Computed values

compound, space group, system, method, volume [Å³/atom], observed
Ti18Ta2O41, "C2, no. 5", -, r2SCAN+U, 11, -
K2Mg4TiF14, "C2/m, no. 12", -, r2SCAN, 13, -
MgHf12N6S12, "P-31m, no. 162", spin-paired calculation, r2SCAN, 17, -
α-ZnP2, P43212, -, r2SCAN, 20, volume 19.99 Å³/atom (diffraction)
La3SnN, R-3m, -, PBEsol, 26, -
B2O3 (boron trioxide), "P-6, no. 174", -, r2SCANh, 14, B2O3 (P3121): volume 9.05 Å³/atom (diffraction)
BaZn6Pd7F42, R-3, -, r2SCAN0, 12, -
SrPbSi5N8, "Pmn2_1, no. 31", -, HSE06, 12, -
PtCu2Zn, "P4/mmm, no. 123", -, r2SCAN, 13, -
CaSn2F9, "P1, no. 1", -, r2SCAN, 17, -
HoPd2Sn, "Fm-3m, no. 225", -, r2SCAN, 19, volume 18.84 Å³/atom (diffraction)
W2CoIr3, "P2_1/m, no. 11", -, r2SCAN, 14, -
TlSe-type InGaTe2, I4/mcm, no spin, r2SCAN, 31, -
CsTaAs2O6, "Cm, no. 8", -, r2SCAN, 18, -
ordered NaAlTe1.5S0.5, "Cmcm, no. 63", -, r2SCAN, 27, -
Ti6ZnSb, "P-6m2, no. 187", -, r2SCAN+rVV10, 17, -